Calculated properties

Pd$_2$TlRbCs$_2$S$_4$ (Cm) was studied in HSEsol, where its highest Γ-point phonon frequency of the simulation cell equals 340.6 cm^-1 and its enthalpy of mixing ΔH$_{mix}$ from the Imm2 end members CsRbPdS$_2$ and CsTlPdS$_2$ equals -1.870 meV per atom. Within r2SCAN meta-GGA, GaB$_5$P$_6$ (P31m) is found to have a calculated electronic band gap of 1.19 eV. AlCoVLi (F$\bar{4}$3m) (biaxial ε$_∥$ = +1.2%, (001) plane) was studied in WC, where its calculated electronic band gap equals 0.19 eV. In experiments on unstrained WCa3O6 (P21/c), the volume is 12.91 Å³/atom (diffraction). Within r2SCAN meta-GGA, WCa$_3$O$_6$ (C2/m) (-3% uniaxial deformation along [100]) is found to have a mean atomic volume of 12.9 Å3/atom. Within HISS, Rh$_3$Ni$_3$Sc$_2$B$_4$ (Cmmm) is found to have a D(E) averaged from about 0.4 eV below to about 0.4 eV above E$_F$ of 0.246 states/eV per atom, an isotropic shear modulus μ (Hill approximation) of 133.4 GPa, a polycrystalline Young's modulus (Hill) of 337.4 GPa, a highest Γ-point phonon frequency of the simulation cell of 791.4 cm^-1, a ν$_H$ of 0.264 and a longitudinal wave velocity of the polycrystalline aggregate of 7.430 km/s. Sn$_2$Ge$_3$Si$_3$ (Amm2) was studied in HSE06 hybrid DFT, where its electron effective mass m* equals 0.11 m0. Within LAK, Ag$_5$Sr (P6/mmm) (biaxial ε$_∥$ = -3%, (11$\bar{2}$0) plane) is found to have a D(E) averaged from about 0.2 eV below to about 0.2 eV above E$_F$ of 0.406 states/eV per atom. Ca$_3$BaS$_4$ (Cmmm) was studied in DFT (PBEsol), where its bulk modulus B equals 57 GPa. Within HSE06 hybrid DFT, Sc$_4$O$_2$SbTe (P$\bar{6}$m2) (remark: doubtful: it includes the strain energy of another functional's geometry) is found to have a formation energy from the elements of -1.79 eV/atom. Within rVV10, SnTi$_2$S$_3$Se$_3$ (P3m1) is found to have a bulk modulus B of 38 GPa. Within DFT-LDA, AlGaInP$_2$As (Cm) is found to have a mean atomic volume of 22.2 Å3/atom. Within DFT (PBEsol), AlGa$_2$ScN$_4$ (Cmmm) (+3% (010) biaxial strain, out-of-plane dimension fixed) (remark: doubtful: the gap is so narrow that the bands may be crossed or inverted) is found to have a calculated smallest direct gap of 0.178 eV. Nb$_3$HfC$_2$N$_2$ (Pmmm) was studied in r²SCAN+SOC, where its D(E) averaged from about 0.2 eV below to about 0.2 eV above E$_F$ equals 0.379 states/eV per atom. MgBaGe (P4/nmm) was studied in AM05, where its formation energy from the elements equals -0.54 eV/atom. Within TPSS, Pt$_4$MoW (P4/mmm) (+2.4% uniaxial deformation along [001]) is found to have a mean atomic volume of 15.4 Å3/atom. YLaAg$_4$ (F$\bar{4}$3m) was studied in DFT (PBEsol), where its D(E) averaged from about 0.2 eV below to about 0.2 eV above E$_F$ equals 1.038 states/eV per atom, its isotropic shear modulus μ (Hill approximation) equals 23.30 GPa, its polycrystalline Young's modulus (Hill) equals 63.76 GPa, its C$_{11}$ equals 114.1 GPa, its C$_{12}$ equals 64.26 GPa and its C$_{44}$ equals 22.28 GPa. Within r²SCAN+D3(BJ), Pt$_2$La$_2$IBr (C2/m) is found to have a density of 7.787 g/cm^3, a ⟨d$_{NN}$⟩ of 2.951 angstrom, an a of 23.72 angstrom, a cell parameter along the b axis of 4.362 angstrom, a c of 7.523 angstrom and an angle between the a and c axes of the conventional cell of 106.5 °. Within DFT (PBEsol), Zn$_3$HgS$_2$Te$_2$ (P3m1) is found to have a bulk modulus B of 55 GPa. V2TaWGe8 (P-1) was studied in r2SCAN meta-GGA, where its density equals 9.641 g/cm^3, its ⟨d$_{NN}$⟩ equals 2.671 angstrom, its a equals 4.740 angstrom, its cell parameter along the b axis equals 6.621 angstrom, its c equals 6.659 angstrom and its average bond length from Ta to its 10 closest atoms equals 2.741 angstrom. InGa4Sb2P3 (Cm) was studied in r²SCAN+D3(BJ)-ATM, where its directionally averaged hole effective mass (harmonic mean) equals 0.142 m0 and its enthalpy of mixing ΔH$_{mix}$ from the Imm2 end members InGa$_4$Sb$_5$ and InGa$_4$P$_5$ equals 44.51 meV per atom. ThBaRb$_2$S$_4$ (P2/m) was studied in DFT (PBEsol), where its static k value equals 12.4. NiAu$_2$Sr$_2$O$_2$Se$_2$ (I4/mmm) was studied in DFT (PBEsol), where its lowest zone-center optical phonon frequency (negative if imaginary) equals -54.12 cm^-1. La2Zr2O5Te2 (I4/mmm) (at 3 GPa) was studied in DFT (PBEsol), where its calculated electronic band gap equals 0.52 eV. V$_3$ZrC$_4$ (Pm$\bar{3}$m) was studied in PET-OMAD-S (machine-learned potential), where its formation energy from the elements equals -0.48 eV/atom. Al$_3$BN$_2$P$_2$ (P$\bar{4}$m2) (biaxial ε$_∥$ = +1.6%, (001) plane) was studied in HISS, where its lowest zone-center optical phonon frequency (negative if imaginary) equals 197.8 cm^-1. delafossite CuYO$_2$ (R$\bar{3}$m) (biaxial ε$_∥$ = +0.8%, (0001) plane) was studied in DFT (PBEsol) (remark: doubtful), where its lattice thermal conductivity (κ$_{xx}$ + κ$_{yy}$ + κ$_{zz}$)/3 at 300 K equals 16.66 W m⁻¹ K⁻¹, its c-axis phonon thermal conductivity κ$_{ph}$ at T = 300 K equals 19.22 W m⁻¹ K⁻¹ and its average κ$_L$ at 300 K (isotopically pure) equals 16.90 W m⁻¹ K⁻¹. ZnRuCs$_2$C$_6$N$_6$ (Fm$\bar{3}$m) was studied in r2SCAN meta-GGA, where its directionally averaged hole effective mass (harmonic mean) equals 1.885 m0. Within r2SCAN meta-GGA, InY$_2$LaN (P4/mmm) is found to have a formation energy from the elements of -1.13 eV/atom. AlLu$_2$ScO$_6$ (C2/m) was studied in DD-r²SCANH, where its calculated electronic band gap equals 6.42 eV. Within evGW0@PBEsol, CdMg$_2$O$_3$ (P$\bar{3}$m1) (under 4 GPa) is found to have a calculated smallest direct gap of 4.200 eV. Within DFT (PBEsol), Li$_2$ClI (I$\bar{4}$2d) (biaxial ε$_∥$ = -1.5%, (001) plane) is found to have a mean atomic volume of 25.2 Å3/atom. Pb$_3$Sn$_2$Si$_3$ (Amm2) was studied in HISS (remark: doubtful: the cell and its end members may not have kept one structure), where its enthalpy of mixing ΔH$_{mix}$ from the Amm2 end members Sn$_5$Si$_3$ and Pb$_5$Si$_3$ equals 27.05 meV per atom.